Simulation summary

Ta [Im-3m]; HISS+SOC; theoretical bandgap 0.0 eV; vs experiment: band gap 0 eV (a metal, no gap)
beta-WB [Cmcm], +2.4% uniaxial strain along [010], other dimensions held; DFT-r2SCAN (remark: without LO-TO splitting); maximum zone-center phonon frequency (no LO-TO splitting) 673 cm-1
BaAuCd3 [I4mm, tetragonal]; r2SCAN+SOC; density of states within about 0.2 eV of the Fermi energy 0.581 states/eV per atom
TaAl [P63/mmc]; EAM (force field) (remark: doubtful: it relaxed to a cell whose proportions differ from the given one's by over 8%); volume 18 A^3/atom